## La6SbAs3Se2 (C2)
r2SCAN meta-GGA results
computed band gap: 0.0 eV

## tetragonal Hf1 N3 Ru1 Ti1 (I4mm, tetragonal)
HSE06 hybrid DFT results
computed band gap: 0.0 eV

## fcc Cu, [001], [110] shear strain component = +3.6%
r2SCAN meta-GGA results
computed band gap: 0.0 eV
observed: unstrained Cu (Fm-3m): band gap = 0 eV (a metal, no gap)

## orthorhombic In1 P2 Rb3 (Ibam, orthorhombic)
sX-LDA results
computed band gap: 0.7 eV

## cubic F6 He2 Sr1 Ti1 (Fm-3m, cubic)
DFT (PBEsol) results
computed band gap: 4.9 eV

## 3R-WS<sub>2</sub>, under biaxial strain of +2.4% in the (0001) plane
DFT (PBEsol) results
computed band gap: 0.7 eV
observed: unstrained WS2 (3R, R3m): optical gap = 2.07 eV

## HfZr2TiO8 (I-42m), +1% biaxial strain in the (001) plane
HSE06 hybrid DFT results
computed band gap: 5.2 eV

## tetragonal Ni2 Pt1 Si2 (P4/mbm, tetragonal)
HSE06 hybrid DFT results
computed band gap: 0.0 eV

## Y2SnGe (Pm)
HSE06 hybrid DFT results
computed band gap: 0.0 eV

## tetragonal Ru1 Sn2 (I4/mcm, tetragonal), (110) plane strained biaxially by +2%, remaining dimensions unchanged
HSE06 hybrid DFT results
computed band gap: 0.0 eV

## layered hexagonal MgMoN<sub>2</sub>, -1% axial strain in the [0001] direction
HSE06 hybrid DFT results
computed band gap: 1.1 eV

## orthorhombic ordered Ta<sub>0.5</sub>Nb<sub>0.5</sub>P (Pmm2, orthorhombic), under biaxial strain of -0.75% in the (010) plane
optPBE-vdW results
computed band gap: 0.0 eV

## tetragonal Br5 In1 K4 (I4/m, tetragonal)
HSE06 hybrid DFT results
computed band gap: 3.7 eV

## tetragonal Mg1 Mo2 Si2 (P4/mbm, tetragonal)
HSE06 hybrid DFT results
computed band gap: 0.0 eV

## orthorhombic LaScO<sub>3</sub> (Pnma, orthorhombic), under biaxial strain of -0.8% in the (001) plane
DFT (PBEsol) results
computed band gap: 3.9 eV
observed: unstrained LaScO3 (Pnma): band gap = 6.0 eV (onset of optical conductivity)

## rhombohedral ordered Mg<sub>0.25</sub>Zn<sub>0.75</sub>S<sub>0.5</sub>Se<sub>0.5</sub> (R3m, rhombohedral), +1% axial strain in the [0001] direction
HSE06 hybrid DFT results
computed band gap: 2.6 eV